Computed values

* monoclinic Hf2TiNi2Pd2As4 (Pm, monoclinic): r2SCAN meta-GGA volume per atom 16.6 Å³ per atom
* tetragonal Na5Co2S5 (I4mm, tetragonal): r2SCAN meta-GGA volume per atom 20.7 Å³ per atom; vs lab value: volume 21.71 Å³/atom (diffraction)
* tetragonal HfZrPt (P4/mmm, tetragonal): r2SCAN meta-GGA volume per atom 19.6 Å³ per atom
* orthorhombic Li4Ba3P4 (Immm, orthorhombic): r2SCAN meta-GGA volume per atom 22.6 Å³ per atom
* tetragonal Sc5RuPd4 (P4/mmm, tetragonal): r2SCAN meta-GGA volume per atom 17.5 Å³ per atom
* tetragonal SrRuZnGa2 (P4/mmm, tetragonal): r2SCAN meta-GGA volume per atom 22.0 Å³ per atom
* monoclinic BaCu2(AsO4)2 (P2_1/c, monoclinic): r2SCAN meta-GGA volume per atom 14.0 Å³ per atom; vs lab value: volume 13.88 Å³/atom (diffraction)
* orthorhombic Y4AgInO (Cmcm, orthorhombic): r2SCAN meta-GGA volume per atom 24.2 Å³ per atom
* CsSrGaF6 (P312): r2SCAN meta-GGA volume per atom 20.8 Å³ per atom
* tetragonal ThCu2Ge2 (I4/mmm, tetragonal): r2SCAN meta-GGA volume per atom 17.5 Å³ per atom
* monoclinic Na2Sc2MoO6 (C2/m, monoclinic): r2SCAN+U volume per atom 12.7 Å³ per atom
* rhombohedral ScNi4Ga2Al (R-3m, rhombohedral): r2SCAN meta-GGA volume per atom 12.7 Å³ per atom